Calculated properties

Crystal; Space group; System; Functional; Computed VBM–CBM gap [eV]; experiment
periclase (MgO); -; -; revPBE+D3(BJ); 4.66; band gap = 7.8 eV (magnesia)
ZrSnSe₄; P2/m; 2D sheet, number of layers: 2; PW91; 0.00; -
SnSSe; P3m1; 2D sheet, number of layers: 4; HSE06@PBE; 1.28; SnSSe (alloy, P-3m1): band gap = 1.59 eV (nanostructure, diffuse reflectance)
rock-salt TiN; Fm-3m; (001) surface, 10.6 Å film; PBE; 0.00; bulk TiN (rock-salt (B1), Fm-3m): band gap = 0 eV (a metal, no gap)
CdGeI₄; Pm; 2D sheet, number of layers: 3; PBE+D3; 1.86; -
Cs₂Ga₂Br₃Cl₃; Fmm2; -; PBEsol; 0.75; -
alpha-SnS; Pnma; sheet, 2 layers; r2SCAN+rVV10; 1.26; SnS (Pnma): optical gap = 1.41 eV (film, 4 layers, 1.8 nm, optical absorbance)
GaS; R3̄m; 2D sheet, number of layers: 4; PBEsol+D3(BJ); 1.59; GaS (3-layer polytype, R-3m): band gap = 2.55 eV (film, room-temperature photoluminescence)
ScVSi₄(110); F222; 6.2 Å thick; PBEsol; 0.00; -
orthorhombic MgSiN₂(100); Pna2₁; 10.6 Å thick; HSE06@PBE; 3.42; bulk MgSiN2 (wurtzite-type superstructure, orthorhombic, Pna21): band gap = 5.6 eV (powder, X-ray absorption and emission spectroscopy)
InOBr; Pmmn; 2D sheet, 1 ML; PBE+D3(BJ); 2.41; -
IrPtSi2; P21/m; -; PW91; 0.00; -
PdNi₃(100); Pmmn; 4.1 Å thick; PBEsol; 0.00; -
MgZnRh₄O₈; F4̄3m; -; HSE06@PBE; 2.58; -
Ga₇AlSbP₂As₅; Pm; -; HSE06@PBE; 1.01; -
BaZnO₂; P3₁21; -; RPBE; 2.46; -